Calculated properties

ordered Sn0.5Si0.5C (P-4m2), +1.6% isotropic strain within the (001) plane by revPBE => computed minimum direct band gap 2.104 eV
ordered Sc0.75Ga0.25N (P4/mmm) by r2SCAN meta-GGA => volume 11.0 A^3/atom
ordered Si0.5Ge2.5N4 (Pm), uniaxial [010] strain of -1% by GGA-PBEsol => first-shell Ge bond distance (max.) 1.872 Å, mean ε_trans 0.203 %
ordered Zr0.5Ti0.5Si (Pmmm) by r2SCAN meta-GGA (remark: doubtful: it includes the strain energy of another functional's geometry) => formation enthalpy -0.50 eV per atom
Ti2SeS (Imm2), -1.5% biaxial strain in the (100) plane by GGA-PBE => a-axis length 3.386 Å, cell parameter along the b axis 6.527 Å, unit-cell edge length c 5.710 Å, mass density 5.441 g/cm3, average nearest-neighbor distance 2.514 Å, min. Ti–1NN distance 2.513 Å
Li2TaPO6 (R-3) by rSCAN => computed band gap Eg 3.67 eV
ordered Ga0.625Al0.375Se (P3m1), +2% isotropic strain within the (0001) plane by PBE+D3(BJ) => volume 25.2 A^3/atom
ordered Hf2.5Zr2.5Pt3 (Amm2), +0.5% isotropic strain within the (001) plane by PET-MAD-S 1.6 (machine-learned potential) => volume 19.6 A^3/atom
MnGeO3 (R3c), at 7.5 GPa by mBJ (remark: not the ground state) => highest spin moment of any atom 4.533 Bohr magnetons; vs experimental value: MnGeO3 (orthopyroxene (enstatite type), Pbca) at ambient pressure: ordered moment = 4.37 μB (for Mn, 1.1 K, first Mn sublattice, neutron diffraction)
Sc2CO (R3m) by GGA-PBE => volume 15.2 A^3/atom
ordered In0.5Ga0.5S (P63mc) by r2SCAN+rVV10 => computed band gap Eg 1.47 eV
FePt3 (P4/mmm), +1% isotropic strain within the (001) plane by GGA-PBEsol => volume 14.4 A^3/atom; vs experimental value: unstrained FePt3 (Pm-3m): volume = 14.42 Å³/atom (diffraction)
ordered Ba1.5Sr0.5ZrNbO6 (I4mm), uniaxial [001] strain of +1% by r2SCAN meta-GGA => density of electronic states g(E) within roughly 0.4 eV on either side of the Fermi level 0.204 states/eV per atom
K2Ta2P3Cl3 (Amm2) by MACE-MPA-0 (machine-learned potential) (remark: without LO-TO splitting) => highest optical phonon frequency at Γ 314 cm^-1
W3MoS8 (Imm2), -2% uniaxial strain along [100] by vdW-DF-cx => hole eff. mass (directional harmonic avg.) 0.687 m₀
Hf3S5Te, isolated sheet by PBE+SOC => E_vac − E_VBM 5.02 eV